First-principles data

When orthorhombic SrMn₂F₆ [Pbcn] is calculated with r2SCAN+U, the altermagnetic (AM) stabilisation energy ΔE = min(E_non-AM) − min(E_AM) is 0.0 meV per magnetic atom.
When Fe(OH)2 (P-3m1) is measured, the ordered moment is 3.5 μB (for Fe, 10 K, neutron powder diffraction). We ran HSE06+D3 on trigonal Fe(OH)₂ [P3̄m1] and found that its maximum local magnetic moment is 3.52 Bohr magnetons, its volume magnetization μ_0M is 0.00 T and its min(E_non-FM) − E_FM is -0.7 meV per magnetic atom.